{"formula": "α-Sn", "sg": "Fd-3m", "case": "+1.5% biaxial strain in the (001) plane", "expt.": "Sn (diamond cubic (alpha-Sn), Fd-3m): highest zone-centre phonon 198 cm⁻¹ (film, 300 K, Raman spectroscopy)", "xc": "MACE-MPA-0 (machine-learned potential)", "remark": "without LO-TO splitting", "highest zone-center phonon [cm⁻¹]": 158}
{"formula": "rock-salt SrS", "sg": "Fm-3m", "case": "at 1 GPa", "expt.": "SrS (NaCl type, Fm-3m) at ambient pressure: zone-centre TO phonon 194 cm⁻¹", "xc": "DFT (PBEsol)", "remark": "without LO-TO splitting", "highest zone-center phonon [cm⁻¹]": 193}
{"formula": "rock-salt LiCl", "sg": "Fm-3m", "case": "+1.2% biaxial strain in the (001) plane", "expt.": "LiCl (Fm-3m): highest zone-centre phonon 201 cm⁻¹ (film, far-infrared transmission)", "xc": "DFT (PBEsol)", "remark": "without LO-TO splitting", "highest zone-center phonon [cm⁻¹]": 230}
{"formula": "alpha-CaF2", "expt.": "highest zone-centre phonon 320 cm⁻¹ (fluorite, Raman spectroscopy)", "xc": "PET-OMAD-S (machine-learned potential)", "remark": "without LO-TO splitting", "highest zone-center phonon [cm⁻¹]": 317}